alpha-Ta₂C by SG4 → near-Fermi-level density of states (DOS, window half-width ≈ 0.2 eV) 0.234 states/eV per atom, mean Fermi velocity ⟨v_F⟩ 4.529 10⁵ m/s, isotropically averaged Drude plasma energy 3.591 eV, bare in-plane plasma frequency ω_p,ab 3.453 eV, free-carrier plasma energy in the c direction 3.854 eV, ρ_0λ averaged over transport directions 22.87 10⁻¹⁶ Ω m²
AuCu₃ (#194), constrained to the PdCu₃ lattice by HSEsol → near-Fermi-level density of states (DOS, window half-width ≈ 0.2 eV) 0.239 states/eV per atom
Sn2Mn2S3Te (Pm) by HSEsol → computed direct band gap 1.688 eV, directionally averaged hole effective mass (harmonic mean) 0.498 mₑ, largest on-site spin moment 4.344 μ_B
CrAsS4 (C2/m) by HSE → computed bandgap energy 0.00 eV
AuInPd (#216) by HSE → average volume per atom 21.0 Å3/atom
SrLaNaSSe₂ (#63) by GGA-PBEsol → polycrystalline shear wave velocity 1.924 km/s, θ_D from the mean sound velocity 215.2 K
MgTiRhGa (#216) by r²SCAN (remark: without LO-TO splitting) → ω_max(Γ) 341 cm^-1
Cs2K2BeBi2 (R3m) by WC → average volume per atom 46.4 Å3/atom
MoPtNi₂ (#119) by r2SCAN+rVV10 → in-plane ρ_0 × λ (⊥ c) 7.783 10⁻¹⁶ Ω m², ρ_0λ along c 22.36 10⁻¹⁶ Ω m²
V₃Cr₂W₇ (#71) by r²SCAN → mean Cr–neighbor distance (8 nearest neighbors) 2.642 Å
Ta₂NbPt (#123) by r2SCAN+SOC → average volume per atom 17.1 Å3/atom
Ga2AlBAs4 (R3m) by HSE → electron effective mass m* 0.14 mₑ
TiW₂C₂ (#71), constrained to the TiNb₂C₂ lattice by r²SCAN → avg. NN distance r_NN 2.142 Å, avg. NN distance at the W site (4 neighbors) 2.167 Å
LaWN3 (Pmc21) by PET-MAD-S 1.6 (machine-learned potential) → lowest zone-center optical phonon frequency (negative if imaginary) 29.29 cm^-1
YZnNiSn₂ (#119) by GGA-PBEsol (remark: without LO-TO splitting) → ω_max(Γ) 214 cm^-1
Ga₂AlN₃ (#156), -1.5% axial strain in the [0001] direction by HSE → computed bandgap energy 3.75 eV; vs experiment: Ga2AlN3 (alloy, P63mc): band gap 4.09 eV (film, photoluminescence peak)